First-principles data

Q: What does BEEF-vdW give for HgGeSb2 (I-42d)?
A: The formation enthalpy is 0.14 eV/atom.

Q: What does MACE-MPA-0 (machine-learned potential) give for Sb substituting for Ge (site 1 of 5) in Sn5Ge5Si2 (P3m1) (1 in 15)?
A: The substitutional energy is 0.26 eV.

Task: estimate the PBEsol result for P substituting for Sb (PSb) (site 3 of 3) in In2Ga2AsSb3 (Pm) (1 of 12 replaced).
Answer: substitutional energy -0.36 eV

Task: estimate the GAM result for a CdSnS2(11-20) slab (P6_3mc) (9.9 Å thick film).
Answer: valence band maximum below the vacuum level 5.23 eV

Task: estimate the r2SCAN result for Cd4ZnSTeSe3 (C2).
Answer: density 5.399 g/cm3, average nearest-neighbour interatomic distance 2.590 Å, a 6.062 Å, b-axis lattice constant 30.48 Å, unit cell dimension c 6.069 Å and ∠(a, c) of the conventional cell 90.16 °

Q: What does Stillinger-Weber (force field) give for Zn5HgTe6 (P31m)?
A: The incompressibility is 51 GPa.

Q: What does mBEEF give for a neutral Cr vacancy (VCr) (site 2 of 4) in Zr3Cr8Al (P3m1) (36-site supercell)?
A: The average DOS within approximately ±0.4 eV of the Fermi level is 0.994 states/eV per atom.

Task: estimate the PBEsol result for Co12HfTiSi8 (P-6m2).
Answer: average DOS within approximately ±0.4 eV of the Fermi level 0.691 states/eV per atom and excess enthalpy over a mechanical mixture of P-6m2 Co6TiSi4 and P-6m2 Co6HfSi4 0.159 meV per atom

When Be2C (Fm-3m) is measured, the volume is 6.77 Å³/atom (diffraction).
Task: estimate the WC result for beryllium carbide (Be2C) (Fm-3m).
Answer: cell volume per atom 6.8 Å3/atom

Q: What does PBEsol give for neutral antisite As on the Ga sublattice (AsGa) (next to 4 As) in Ga5NAs4 (Imm2) (30-atom supercell, elemental reference states)?
A: The E_form is 1.90 eV.

In the lab, undoped YInO3 (P63cm) shows a band gap of 3.8 eV (powder, diffuse reflectance edge).
Q: What does rMS-RPBEl give for Ge substituting for O (GeO) (site 3 of 4) in h-yttrium indium oxide (1 of 18 replaced)?
A: The computed max. energy gap near EF is 1.216 eV and the computed energy separation between the highest filled and lowest empty states is 0.078 eV.

Q: What does HSE06 give for a Fe3B2(101) slab (P4/mbm) (6.3 Å thick film)?
A: The computed VBM–CBM gap is 0.00 eV.

Task: estimate the r2SCAN+rVV10 result for a Ni5Ga2Sb(100) slab (I4/mmm) (9.3 Å thick film).
Answer: surface energy σ 1.82 J/m2

Experimentally, undoped ZnSnAs2 (I-42d) has a band gap of 0.67 eV.
Q: What does HSE06 give for Ta substituting for Zn (TaZn) in chalcopyrite zinc tin arsenide (1 of 8 replaced)?
A: The computed max. energy gap near EF is 0.216 eV and the computed energy separation between the highest filled and lowest empty states is 0.000 eV.

Task: estimate the r2SCAN result for BaCaGa6SiGe (Amm2).
Answer: density 5.440 g/cm3, average nearest-neighbour interatomic distance 2.717 Å, a 6.479 Å, b-axis lattice constant 6.496 Å, unit cell dimension c 10.10 Å and mean bond length at the Ba site for 18-fold coordination 3.487 Å

Task: estimate the rVV10 result for a sheet of Ni2PTe2 (P63/mmc) (1 layer).
Answer: average DOS within approximately ±0.2 eV of the Fermi level 0.604 states/eV per atom

Task: estimate the HSE06 result for a freestanding sheet of ZnBi2F12.
Answer: CBM depth below vacuum 7.48 eV

Q: What does HSE06 give for NaAlSe2 (I-42d)?
A: The a is 6.572 Å, the unit cell dimension c is 9.797 Å, the density is 3.263 g/cm3, the average nearest-neighbour interatomic distance is 2.519 Å and the closest atom–atom distance is 2.391 Å.

Task: estimate the r2SCAN result for Ag substituting for Cd in CdInGaO4 (Cm) (1 in 4).
Answer: net spin magnetic moment per cell 1 μB and maximum site-projected spin moment 0.460 μB

Q: What does HSE06 give for Sn substituting for S in Cu3AsS4 (P-43m) (1 in 16)?
A: The average DOS within approximately ±0.4 eV of the Fermi level is 0.117 states/eV per atom.

Task: estimate the HSE06 result for a neutral Zr vacancy in ZrPd6Zn (P4/mmm) (32-atom cell).
Answer: average DOS within approximately ±0.4 eV of the Fermi level 0.569 states/eV per atom

Task: estimate the HSE03 result for Ga3NPSb (Imm2).
Answer: average DOS within approximately ±0.2 eV of the Fermi level 0.162 states/eV per atom

Q: What does N12 give for a MnPd4(110) slab (I4/m) (4.3 Å thick film) (remark: not the ground state)?
A: The average DOS within approximately ±0.2 eV of the Fermi level is 1.020 states/eV per atom, the spin polarisation of the electronic states near the Fermi level is 21.07 % and the maximum site-projected spin moment is 3.926 μB.

Task: estimate the r2SCAN+D3(BJ)-ATM result for a neutral Al vacancy (VAl) (next to 6 Al, 2 La and 4 Sc) in LaSc3Al8 (P3m1) (36-atom supercell, elemental reference states).
Answer: E_form 2.00 eV

Task: estimate the HSE06 result for the (001) surface of ZrMoSi (Pnma) (12.3 Å film).
Answer: computed VBM–CBM gap 0.00 eV

Task: estimate the rev-vdW-DF2 result for a (001)-oriented film of calcium hexafluorotitanate (CaTiF6) (approx. thickness 8 Å, H instead of the outermost F).
Answer: valence band maximum below the vacuum level 6.98 eV

Q: What does r2SCAN+D3(BJ) give for Pd4Se3S5 (P3m1)?
A: The cell volume per atom is 18.2 Å3/atom.

Task: estimate the HISS result for the (110) surface of BaSr2CrF8 (P-1) (10.6 Å film).
Answer: magnetization M 0.33 μ_B/atom

Q: What does PBEsol give for Ag3Cu7 (Pmmm)?
A: The average DOS within approximately ±0.2 eV of the Fermi level is 0.304 states/eV per atom.

Q: What does PBEsol give for the (100) surface of Ti2VSi2 (P4/mbm) (12.9 Å film)?
A: The work function Φ is 4.09 eV.

Q: What does PBEsol give for Ti4SnTe8 (F-43m) (remark: without LO-TO splitting)?
A: The highest optical phonon frequency at Γ is 267 cm^-1.

Q: What does SevenNet-l3i5 (machine-learned potential) give for the (100) face of gallium antimonide (GaSb) (I-4m2) (10.9 Å thick film)?
A: The surface energy σ is 0.17 J/m2.